Q: What does HSE06 hybrid DFT give for Co₂CaBP (I4mm)?
A: The volume is 13.3 Å^3/atom.

Task: estimate the r2SCAN meta-GGA result for NiRhNb₆ (Pm3̄).
Answer: length of lattice vector a 5.110 angstrom, crystal density 8.947 g/cc and ⟨d_NN⟩ 2.625 angstrom

Q: What does r2SCAN meta-GGA give for Ga₃ZrHf₅N₃ (Cm)?
A: The density of states within about 0.4 eV of the Fermi energy is 0.333 states/eV per atom, the maximum zone-centre phonon frequency ω_max of the modelled cell is 546.5 cm-1 and the enthalpy of mixing ΔH_mix from the R3m end members Hf₂GaN and Zr₂GaN is 0.997 meV atom⁻¹.

Task: estimate the r2SCAN meta-GGA result for PbSi₅ (Imm2).
Answer: volume 22.7 Å^3/atom

Q: What does r2SCAN meta-GGA give for CuCoWTi (Pmmm) (+1% uniaxial deformation along [001])?
A: The density of states within about 0.2 eV of the Fermi energy is 0.837 states/eV per atom and the average band velocity magnitude at E_F is 3.939 10⁵ m/s.

Task: estimate the DFT (PBEsol) result for Mg₂CaSb₂ (P3̄m1) (P = 4 GPa).
Answer: volume 25.7 Å^3/atom
When Mg2CaSb2 (P-3m1) at ambient pressure is measured, the volume is 28.51 Å³/atom (diffraction).

Q: What does rVV10 give for ScI₃ (R3̄) ((0001) in-plane biaxial strain of -3%) (remark: without LO-TO splitting)?
A: The highest Γ-point phonon frequency is 254 cm-1.

Task: estimate the DFT (PBEsol) result for CsRbBr₂ (R3̄m).
Answer: calculated energy band gap 4.25 eV